DFT results

formula; symmetry; case; method; remark; highest-frequency Γ mode without LO–TO splitting [1/cm]; experiment
MoW2S6; Cm; (001) plane strained biaxially by +2.4%, remaining dimensions unchanged; r2SCAN+D3(BJ); without LO-TO splitting; 448; -
FeSc3O; Pm-3m; -; BEEF-vdW; without LO-TO splitting; 450; -
ZnHfN2; R-3m; -; SevenNet-l3i5 (machine-learned potential); without LO-TO splitting; 624; -
ZnBaTe2O7; Ama2; biaxially strained by -2% in the (001) plane; r²SCAN; without LO-TO splitting; 808; -
PbBeS2; Pmc2_1; -; vdW-DF3-opt1; without LO-TO splitting; 567; -
Mg4CsPAs2; P4/mmm; at p = 1.5 GPa; MACE-MPA-0 (machine-learned potential); without LO-TO splitting; 290; -
SiC (silicon carbide); P3m1; -3% uniaxial strain parallel to [11-20]; GGA-PBEsol; without LO-TO splitting; 935; unstrained SiC (3-layer polytype, F-43m): highest zone-centre phonon = 795 cm⁻¹ (Raman)
Mo6Ti; R-3m; -; r²SCAN; without LO-TO splitting; 284; -